Simulation summary

[r²SCAN with spin-orbit coupling, self-consistent] Fe₂Ni₉Cu (space group P4/mmm, #123): MCA constant K from self-consistent r2SCAN calculations = -0.32 MJ/m³, E_MCA per magnetic atom (self-consistent r2SCAN+SOC) = -0.024 meV
[DFT-r2SCAN] VRuBe₄ (space group F4̄3m, #216): elastic shear modulus = 175 GPa, Young's modulus (Y) = 406 GPa
[DFT-r2SCAN] B-phase VO₂: calculated energy band gap = 0.00 eV [observed: band gap 0.6 eV (give or take 0.1, in a phase that strain holds, at an unstated temperature, by infrared spectroscopy and ellipsometry, on a twinned crystal)]
[r²SCAN+rVV10] B₁₀F₁₂ (space group I4₁/a, #88): calculated energy band gap = 3.59 eV
[the RPA on formation and cohesion (on r²SCAN's orbitals)] tetragonal WSi₂: RPA cohesive energy = 6.07 eV atom⁻¹, ΔEf^RPA = -0.288 eV atom⁻¹ [observed: formation enthalpy -91.8 kJ/mol]
[DFT-r2SCAN] Sr₂BiRuO₆ (space group C2/m, #12): elastic shear modulus = 39 GPa, Young's modulus (Y) = 106 GPa
[HSE06 fit to orders, Monte Carlo] α-NaFeO₂, transition: Néel: antiferromagnetic ordering temperature T_N by HSE06 total-energy mapping = 62 K [observed: Néel temperature 11 K (α, onset of incommensurate spin-density-wave order; further transitions at lower temperature)]
[DFT-r2SCAN] RbBS2 (space group R-3c): density ρ = 2.41 g/cm3, E_hull (compound itself excluded from the hull) = -43 meV per atom, crystal binding energy relative to isolated atoms = 4.24 eV atom⁻¹
[DFT-r2SCAN] Rb₂PbO₂ (space group P1̄, #2): r2SCAN high-frequency relative permittivity = 3.56
[DFT-HSE06] stannite-type Cu₂CdSiTe₄: volume per atom = 28.2 Å3/atom
[DFT-r2SCAN] ScNi₄As₂ (space group P4₂/mnm, #136): elastic shear modulus = 66 GPa, Young's modulus (Y) = 174 GPa
[r²SCAN+rVV10] Cu₂SnSeS₂ (space group Cmc2₁, #36): magnetic moment = 0.00 μB per atom
[r²SCAN+rVV10] In₂GaS (space group R3̄m, #166): volume per atom = 22.3 Å3/atom
[DFT-r2SCAN] Ba₂O(OH)₂ (space group C2/m, #12), (4 0 1) slab: γ_surf = 0.43 J/m2
[DFT-r2SCAN] Mg₂SnGeN₄ (space group Pmn2₁, #31), (1 1 0) slab: γ_surf = 1.70 J/m2
[r²SCAN+rVV10] Ge₃P₄ (space group P4̄3m, #215): bulk modulus B = 66 GPa
[r²SCAN+DMFT at 600 K with a fixed double counting, paramagnetic] V₂Mn₄Al₃ (space group P3̄m1, #164): energy gap from paramagnetic DMFT = 0.0 eV, largest DMFT instantaneous local moment m_inst along the spin quantisation axis = 2.19 μB, long-time μ_loc (DMFT) = 1.00 μB
[DFT-r2SCAN] HfZr₄C₄ (space group C2/m, #12), (2 0 1) slab: γ_surf = 2.25 J/m2
[rev-vdW-DF2] Ba₂(NO₃)(OH)₃ (space group P6̄2m, #189): volume per atom = 13.2 Å3/atom [observed: volume 13.09 Å³/atom (150 K, diffraction)]
[r²SCAN+DMFT at 600 K with a fixed double counting] ZrTi₂N (space group Cmmm, #65): DMFT magnetic-ion character of the band-edge states (lesser of the two edge values, 0 if there is no gap or a broad band defines it) = 0.00 %
[r²SCAN+rVV10] ZnSiBi₂ (space group I4̄2d, #122), (1 0 3) slab: γ_surf = 0.64 J/m2
[r²SCAN+U+rVV10] LiSnVO₄ (space group Imma, #74): maximum on-site magnetic moment = 1.54 μB, magnetization = 0.00 T, magnetic energy difference ΔE = E_other − EFM (lowest-energy other order) = -7 meV per magnetic atom
[PBEsol+DMFT at 600 K with a fixed double counting, paramagnetic] Ni₅Ge (space group Cmme, #67): energy gap from paramagnetic DMFT = 0.0 eV, DMFT quasiparticle mass enhancement m*/mb = 1.71, linear specific-heat coefficient γ (DMFT, per f.u.) = 25.9 mJ/(mol K²), largest DMFT instantaneous local moment m_inst along the spin quantisation axis = 1.02 μB, largest screened local moment along one axis from paramagnetic DMFT = 0.21 μB
[r²SCAN+rVV10] As2TeSe2 (space group C2/m): bulk modulus B = 27 GPa